Simulation summary

In the lab, ZnO (P63mc) shows a band gap of 3.37 eV (powder, 10 K, photoluminescence). We ran DFT-r2SCAN on zinc(II) oxide and found that its calculated energy gap is 1.23 eV. When a sheet of Mo2SSe3 (-3% uniaxial strain along a shortest lattice vector) is calculated with HSE06@PBE, the calculated energy gap is 2.06 eV. We ran GFN1-xTB (tight binding) on orthorhombic TaWMo2S8 (Pmm2) and found that its calculated energy gap is 0.00 eV. We ran HSE06@PBE on Mg5ZnO6 (Cm) and found that its calculated energy gap is 4.46 eV. When cubic BaSrZr2O6 (Fm-3m) is calculated with PBE0@PBE, the calculated energy gap is 5.83 eV. We ran HSE06@PBE on rhombohedral LaPb2TaO6 (R3) (R3 configuration, 64% heteroatomic pairs) and found that its calculated energy gap is 3.41 eV. When rhombohedral Li4CoZnIn2 (R3m) is calculated with DFT-r2SCAN, the calculated energy gap is 0.00 eV. We ran PBE0@PBE on a sheet of Sb2SeTe2 (+1.5% uniaxial strain along a shortest lattice vector, other dimensions held) and found that its calculated energy gap is 1.66 eV. Experiment gives Si (Cmcm) at ambient pressure a band gap of 1.29 eV (powder, optical absorption edge). We ran GFN1-xTB (tight binding) on open-framework silicon (Si24) (Cmcm) (under 2 GPa) and found that its calculated energy gap is 0.44 eV. Measurements on SiO2 (P3121) find a band gap of 9.0 eV (quartz, approximate). When low quartz (silicon dioxide) is calculated with DFT-r2SCAN, the calculated energy gap is 6.60 eV. We ran GW (G0W0@PBE) on trigonal C2Si (P3m1) ((0001) plane strained biaxially by -3.6%) and found that its calculated energy gap is 1.69 eV. We ran rSCAN on orthorhombic Ti2SiGe (Pmmm) ((001) plane strained biaxially by +3%) and found that its calculated energy gap is 0.00 eV. When monoclinic CSi7 (Pm) (ε_[100] = -3%, uniaxial) is calculated with GFN1-xTB (tight binding), the calculated energy gap is 0.00 eV. We ran PBEsol+D3 on monoclinic BeZn3Te4 (Cm) (ε_[001] = +1%, uniaxial) and found that its calculated energy gap is 1.61 eV. When trigonal W2Mo2Se5Te3 (P3m1) (ε_[11-20] = -3%, uniaxial) is calculated with HSE06@PBE (remark: doubtful: the k-points may have missed a band edge, or a crossing of bands), the calculated energy gap is 0.76 eV. We ran PBE+D3(BJ) on monoclinic Pt2SSe3 (Pm) and found that its calculated energy gap is 0.00 eV. When Zn4WO7 (F-43m) (-1% biaxial strain in the (111) plane) is calculated with DFT (LDA), the calculated energy gap is 2.63 eV. When orthorhombic InGaAlAs3 (Pmn21) is calculated with DFT-PBEsol, the calculated energy gap is 0.32 eV. When monoclinic AlPS2Te2 (C2) is calculated with DFT-HSE06, the calculated energy gap is 1.05 eV. When hexagonal Ca2Cl3Br (P-6m2) is calculated with HSE06+D4, the calculated energy gap is 5.23 eV. We ran HSE06@PBE on monoclinic CaZnO2 (C2/m) and found that its calculated energy gap is 4.14 eV. In the lab, unstrained SrTiO3 (perovskite) shows a band gap of 3.2 eV (approximate value). When orthorhombic strontium titanium oxide (Amm2) (lattice fixed to that of BaTiO3) is calculated with GW (G0W0@PBE), the calculated energy gap is 4.28 eV. As measured, Si0.5Ge0.5 (alloy, amorphous) has an optical gap of 1.45 eV (film, hydrogenated a-Si,Ge:H, about 50 at.% Ge, glow discharge, Tauc plot). When wurtzite SiGe (P63mc) ((0001) plane strained biaxially by +1%) is calculated with revPBE, the calculated energy gap is 0.35 eV. When tetragonal NiCoAl2 (P4/mmm) is calculated with vdW-DF-C09, the calculated energy gap is 0.00 eV. When trigonal Al5GaN6 (P31m) is calculated with DFT (LDA), the calculated energy gap is 3.81 eV. We ran rSCAN on trigonal SnSi2CGe2 (P3m1) (under 10 GPa) and found that its calculated energy gap is 0.00 eV. When B (β (rhombohedral), R-3m) is measured, the band gap is 1.6 eV. We ran HSE06@PBE on alpha-boron (R-3m) and found that its calculated energy gap is 2.07 eV. When an ultrathin sheet of ScGe2SbS5 (in-plane ε_xx = ε_yy = +2%) is calculated with DFT-HSE06, the calculated energy gap is 1.18 eV. When SrMg3 (P63/mmc) (+2.25% biaxial strain in the (0001) plane, other dimensions held) is calculated with DFT-PBE, the calculated energy gap is 0.00 eV. When orthorhombic ZrNb5N6 (Cmmm) is calculated with DFT (LDA), the calculated energy gap is 0.00 eV. When rhombohedral Y2ScGaN4 (R-3m) is calculated with DFT-PBE, the calculated energy gap is 0.58 eV. We ran GW (G0W0@PBEsol) on trigonal Cd2SSe (P3m1) (under 2 GPa) and found that its calculated energy gap is 1.47 eV.